Calculated properties

We ran PBEsol on Mn substituting for Ir in Ti3IrO [Cmcm] (1 in 6) and found that its density of states within about 0.4 eV of the Fermi energy is 0.647 states/eV per atom.

We ran PBEsol on tetragonal PdYAs2 [P4/nmm] and found that its elastic constant C33 is 142.9 GPa, its elastic constant C44 is 46.93 GPa, its Poisson's ratio ν_H in the Hill approximation is 0.306, its longitudinal sound velocity v_l (polycrystalline) is 4.511 km s⁻¹, its aggregate shear-wave velocity V_S is 2.384 km s⁻¹ and its Debye temperature from elastic wave velocities is 297.8 K.

We ran r2SCAN+D3(BJ)-ATM on In_Sc in rocksalt ScS [Fm-3m] (1/27 substitution) and found that its density of states within about 0.4 eV of the Fermi energy is 0.476 states/eV per atom.

When monoclinic CuGeO3 [C2/m] is calculated with rVV10 (remark: not the ground state; without LO-TO splitting), the ω_max(Γ) is 730 cm^-1. When CuGeO3 (Pmma) is measured, the highest zone-centre phonon is 879 cm⁻¹ (Raman scattering).

We ran PBEsol on cubic CuZr4Se4S4 [F-43m] and found that its density of states within about 0.4 eV of the Fermi energy is 0.287 states/eV per atom, its isotropic shear modulus μ (Hill approximation) is 31.12 GPa, its isotropic Young's modulus in the Voigt–Reuss–Hill (VRH) scheme is 81.09 GPa, its elastic constant C11 is 101.9 GPa, its elastic constant C12 is 51.81 GPa and its elastic constant C44 is 35.97 GPa.

When monoclinic Cd2Ag3Au4 [C2/m] is calculated with optB88-vdW (remark: doubtful: it includes the strain energy of another functional's geometry), the E_f is -0.12 eV/atom.

When monoclinic Ga4CuRh3 [C2/m] is calculated with r2SCAN+rVV10, the density of states within about 0.4 eV of the Fermi energy is 0.301 states/eV per atom.

We ran r2SCAN+rVV10 on Mn_S (site 1 of 3) in monoclinic TiS3 [P2_1/m] (1/24 substitution) and found that its total spin moment per cell is 3.014 μB and its maximum spin magnetic moment on a single atom is 3.924 μB.

We ran r2SCAN on Heusler AlNi2V(110) surface (6.1 Å thick) and found that its mean distance to the closest neighbouring atom is 2.415 Å, its slab thickness between the outermost nuclei is 4.157 Å and its separation of the closest pair of atoms is 2.364 Å.

We ran HSE06 on Bi_Te in orthorhombic Cd3S2Te [Fdd2] (1/4 substitution) (remark: doubtful: a hybrid seldom loses a moment, so this one has probably kept a false state from its start) and found that its calculated largest E_g near the Fermi energy is 0.496 eV, its calculated occupied-unoccupied gap is 0.000 eV, its total spin moment per cell is 0.000 μB and its maximum spin magnetic moment on a single atom is 0.000 μB.

We ran HSE12s on hexagonal Ir3V(0001) surface [P6_3/mmc] (8.6 Å thick) (remark: doubtful: it includes the strain energy of another functional's geometry) and found that its surface energy γ is 3.02 J/m^2.

We ran LDA on a 2D sheet of monoclinic ordered WS0.5Te1.5 [Pm] (2-layer stack) and found that its density of states within about 0.2 eV of the Fermi energy is 0.210 states/eV per atom.

We ran AM05 on a neutral Na vacancy in FrNaH2 [P4/nmm] (32-atom cell, from the pure elements) (remark: doubtful: it includes the strain energy of another functional's geometry) and found that its E_f is 2.49 eV.

We ran rev-vdW-DF2 on a neutral S-on-Se antisite (site 5 of 5) in Hf5S3Se5Te2 [P3m1] (45-atom cell, from the pure elements) (remark: doubtful: it includes the strain energy of another functional's geometry) and found that its E_f is -0.51 eV.

We ran SevenNet-0 (machine-learned potential) on orthorhombic RuB2 and found that its E_f is -0.31 eV/atom.

We ran HSE12s on monoclinic Cu3NiPt2(100) surface [C2/m] (7.8 Å thick) and found that its density of states within about 0.2 eV of the Fermi energy is 0.368 states/eV per atom.

When tetragonal HgTl2GeTe4(100) surface [I-42m] (8.3 Å thick) is calculated with r2SCAN, the surface energy γ is 0.17 J/m^2.

We ran HSEsol+SOC on tetragonal GaRhTa4 [I422] and found that its density of states within about 0.4 eV of the Fermi energy is 0.707 states/eV per atom.

We ran HSE12 on a 2D sheet of triclinic PdTi2S6 [P-1] (2-layer stack) and found that its valence band maximum below the vacuum level is 6.41 eV.

We ran HSE06 on Co substituting for Ag in AgAuTe [C2/m] (1 in 8) and found that its total spin moment per cell is 1.784 μB and its maximum spin magnetic moment on a single atom is 1.834 μB.

We ran PBEsol on the (010) surface of La6GeSe5 [C2/m] (19.3 Å film) and found that its WF is 2.54 eV.

When tetragonal CoTi2 [I4/mmm] is calculated with BLYP (remark: doubtful: it includes the strain energy of another functional's geometry), the E_f is -0.27 eV/atom.

We ran optB88-vdW on HfZrTi2Al3 [Amm2] and found that its density of states within about 0.4 eV of the Fermi energy is 0.658 states/eV per atom.

When monoclinic SnIn7Pt4Rh2 [Pm] is calculated with PET-OMat-S (machine-learned potential), the isotropic shear modulus μ (Hill approximation) is 26.55 GPa, the isotropic Young's modulus in the Voigt–Reuss–Hill (VRH) scheme is 73.07 GPa, the max. Γ phonon freq. (computed cell) is 185.7 cm^-1, the E_mix (ref. RhPt2Sn4 and RhPt2In4, both R-3m) is 4.004 meV/atom, the Poisson's ratio ν_H in the Hill approximation is 0.376 and the longitudinal sound velocity v_l (polycrystalline) is 3.569 km s⁻¹.